We ran PBEsol on alpha-quartz silica (P3₂21) (at a pressure of 1.5 GPa) and found that its volume per atom is 12.4 Å3/atom. When SiO2 (P3221) at ambient pressure is measured, the volume is 12.56 Å³/atom (298 K, diffraction).
We ran WC on monoclinic LuAP (LuAlO₃) (C2/m) and found that its calculated minimum direct energy gap is 4.179 eV.
When In2PAs (Pmn21) (+1% uniaxial strain along [100]) is calculated with PBE, the strain energy is 0.518 meV per atom and the uniaxial normal stress (compression negative) is 0.657 GPa.
We ran MACE-MPA-0 (machine-learned potential) on tetragonal Al₂PtNb (I-4m2) and found that its incompressibility is 188 GPa.